{"formula": "Sc2Ni2Zn3", "sg": "C2/m", "xc": "DFT (r2SCAN)", "mean Bader charge (Sc) [e]": 1.54, "mean Bader charge (Ni) [e]": -1.08, "mean Bader charge (Zn) [e]": -0.30}
{"formula": "orthorhombic Ta12Sn3Sb", "sg": "Pmmm", "xc": "DFT (r2SCAN)", "reflectance (450 nm) [%]": 52, "reflectance (550 nm) [%]": 54, "reflectance (633 nm) [%]": 56, "reflectance (650 nm) [%]": 57}
{"formula": "CsNaPuBr6", "sg": "P-31c", "xc": "r2SCAN+rVV10", "sizes of spin moments (with spin-orbit coupling, Pu) [μB]": 3.80, "net spin moment (with spin-orbit coupling) [μB per formula unit]": 3.86}
{"formula": "monoclinic LaRhGe", "sg": "P21/c", "xc": "DFT (r2SCAN)", "colour CIELAB (L*)": 77, "colour CIELAB (a*)": 2, "colour CIELAB (b*)": 6, "colour CIELAB (C*)": 6}
{"formula": "Zr4Bi2Sb", "sg": "I-42d", "xc": "DFT (r2SCAN)", "electrons per atom (filled shells, Sb 5s)": 1.5, "band centre from the Fermi level (filled shells, Sb 5s) [eV]": -10.35, "electrons per atom (filled shells, Sb 5p)": 3.6, "band centre from the Fermi level (filled shells, Sb 5p) [eV]": -3.70}
{"formula": "hexagonal WO3", "sg": "P6/mmm", "xc": "DFT (r2SCAN)", "electron mass (in the ab plane) [m_e]": 0.55, "electron mass (along c) [m_e]": 0.19, "lab value": "WO3 (P21/c): electron mass = 0.9 m_e (298 K, approximate value)"}
{"formula": "monoclinic YBi3S6", "sg": "P21/m", "xc": "r2SCAN shifted to the HSE06 gap + SOC", "refractive index at 589 nm (at 6° from c)": 3.96, "refractive index at 589 nm (along b)": 4.03, "refractive index at 589 nm (nearly perpendicular to the bc plane)": 4.05}
{"formula": "monoclinic LaAg2Br5", "sg": "C2/c", "xc": "r2SCAN+rVV10", "band centre from the valence band top (filled shells, Br 4p) [eV]": -2.41}
{"formula": "orthorhombic InPS4", "sg": "C2221", "xc": "hybrid DFT (HSE06)", "calculated band gap [eV]": 2.99, "lab value": "InPS4 (I-4): band gap = 3.44 eV"}
{"formula": "orthorhombic NbRuGe", "sg": "Pnma", "xc": "DFT (r2SCAN)", "states at the Fermi level [per eV per atom]": 0.73}
{"formula": "PbLu2Te4", "sg": "P2/m", "xc": "r2SCAN+rVV10 shifted to the HSE06 gap", "calculated onset above band gap [eV]": 0.67, "onset of direct absorption at 10 per μm [eV]": 2.68, "direct absorption at 589 nm [per μm]": 0.36, "efficiency of an ideal solar cell 0.5 μm thick by direct absorption [%]": 13.8}
{"formula": "tetragonal Na5LaW4O16", "sg": "I41/a", "xc": "DFT (r2SCAN)", "cohesive energy with spin-orbit coupling [eV/atom]": 5.79}
{"formula": "Tl2VI4Cl2", "sg": "C2/m", "xc": "r2SCAN+U+rVV10", "energy above hull [meV/atom]": 102, "density [g/cm³]": 5.87, "formation energy with spin-orbit coupling [eV/atom]": -0.729}
{"formula": "hexagonal Mg4RhIrGe2", "sg": "P-6m2", "xc": "DFT (r2SCAN)", "electrons per atom (filled shells, Rh 4d)": 8.7, "band centre from the Fermi level (filled shells, Rh 4d) [eV]": -2.61, "electrons per atom (filled shells, Ir 5d)": 8.4, "band centre from the Fermi level (filled shells, Ir 5d) [eV]": -2.85, "electrons per atom (filled shells, Ge 4s)": 1.6, "band centre from the Fermi level (filled shells, Ge 4s) [eV]": -9.16}
{"formula": "tetragonal PrGdV2O8", "sg": "I-4m2", "xc": "DFT (r2SCAN)", "effective density of valence states at 300 K [per cm³]": 5.2e+20, "distance to the next valence band of its spin [eV]": 0.00, "distance to the valence top of the other spin [eV]": 0.01}
{"formula": "hexagonal Sr2Pd3Zn", "sg": "P63/mmc", "xc": "DFT (r2SCAN)", "colour CIELAB (L*)": 77, "colour CIELAB (a*)": -1, "colour CIELAB (b*)": 3, "colour CIELAB (C*)": 3}
{"formula": "Sr2AgGa3", "sg": "Pmm2", "xc": "DFT (r2SCAN)", "electrons per atom (filled shells, Ag 4d)": 9.8, "band centre from the Fermi level (filled shells, Ag 4d) [eV]": -5.10, "electrons per atom (filled shells, Ga 4s)": 1.3, "band centre from the Fermi level (filled shells, Ga 4s) [eV]": -6.25, "electrons per atom (filled shells, Ga 4p)": 2.7, "band centre from the Fermi level (filled shells, Ga 4p) [eV]": -1.97}
{"formula": "monoclinic Bi2CuNbO6", "sg": "P21/c", "xc": "DFT (r2SCAN)", "calculated band gap [eV]": 1.45}
{"formula": "monoclinic C9H9Br2CuN2", "sg": "C2/m", "xc": "r2SCAN+rVV10", "elastic constant (C11) [GPa]": 24.6, "elastic constant (C12) [GPa]": 5.2, "elastic constant (C13) [GPa]": 17.1, "elastic constant (C22) [GPa]": 33.3, "elastic constant (C23) [GPa]": 6.9, "elastic constant (C33) [GPa]": 30.0}
{"formula": "FrNbF6", "sg": "P42/mcm", "xc": "DFT (r2SCAN)", "formation energy [eV per atom]": -3.39}
{"formula": "tetragonal Zr2NiGa8", "sg": "P4/mmm", "xc": "DFT (r2SCAN)", "field gradient Vzz (Zr) [×10²¹ V/m²]": -1.25, "field gradient's asymmetry (Zr)": 0.00, "quadrupole coupling size (Zr) [MHz]": 5.32, "highest NQR line (Zr) [MHz]": 1.60, "field gradient Vzz (Ni) [×10²¹ V/m²]": 0.84, "field gradient's asymmetry (Ni)": 0.00}
{"formula": "tetragonal Ca2Pt3ZnGa4", "sg": "P-4m2", "xc": "DFT (r2SCAN)", "electrons per atom (filled shells, Ga 4p)": 2.5, "band centre from the Fermi level (filled shells, Ga 4p) [eV]": -3.32}
{"formula": "C6H4ClN3O5", "sg": "P21/c", "xc": "r2SCAN+rVV10", "electrons per atom (filled shells, N 2p)": 2.4, "band centre from the valence band top (filled shells, N 2p) [eV]": -6.13, "electrons per atom (filled shells, Cl 3p)": 5.0, "band centre from the valence band top (filled shells, Cl 3p) [eV]": -2.95}
{"formula": "orthorhombic Cs2VO(P2O7)", "sg": "Pnma", "xc": "r2SCAN+U", "electrons per atom (filled shells, O 2p)": 5.0, "band centre from the valence band top (filled shells, O 2p) [eV]": -3.96}
{"formula": "orthorhombic Hf2CuGa", "sg": "Amm2", "xc": "DFT (r2SCAN)", "nearest neighbours (Cu–Ga) [Å]": 2.49, "nearest neighbours (Hf–Cu) [Å]": 2.77, "nearest neighbours (Hf–Ga) [Å]": 2.78}
{"formula": "orthorhombic Fe3Co3Ga2", "sg": "Pmmm", "xc": "DFT (r2SCAN)", "states at the Fermi level per eV per atom of its element (Fe 3d)": 0.33, "states at the Fermi level per eV per atom of its element (Co 3d)": 0.36, "states at the Fermi level per eV per atom of its element (Ga 4s)": 0.046, "states at the Fermi level per eV per atom of its element (Ga 4p)": 0.18}
{"formula": "orthorhombic FrRb2PtO4", "sg": "Immm", "xc": "DFT (r2SCAN)", "mean spins with what they induce (Pt) [μB]": 3}
{"formula": "Rb3Dy2TmTe6", "sg": "C2/m", "xc": "r2SCAN+rVV10", "mean electron effective mass [electron masses]": 0.48}
{"formula": "hexagonal MgCrB4", "sg": "P6/mmm", "xc": "DFT (r2SCAN)", "permittivity at 633 nm (ε1)": 3.3, "permittivity at 633 nm (ε2)": 15}
{"formula": "monoclinic Cs2La2CeO6", "sg": "C2/m", "xc": "r2SCAN + SOC", "valence spin splitting [meV]": 0.00, "valence spin splitting coefficient α [eV Å]": 0.00, "conduction spin splitting [meV]": 0.00, "conduction spin splitting coefficient α [eV Å]": 0.00}
{"formula": "TiNbO4", "sg": "P-1", "xc": "r2SCAN+U", "elastic constant (C45) [GPa]": 20.8, "elastic constant (C46) [GPa]": -0.6, "elastic constant (C56) [GPa]": 2.4}
{"formula": "rhombohedral Y2MgPtO6", "sg": "R3", "xc": "r2SCAN shifted to the HSE06 gap", "onset of direct absorption at 1 per μm [eV]": 4.26, "calculated onset above band gap [eV]": 0.20, "onset of direct absorption at 10 per μm [eV]": 4.55, "direct absorption at 589 nm [per μm]": 0.00, "efficiency of an ideal solar cell 0.5 μm thick by direct absorption [%]": 0.0}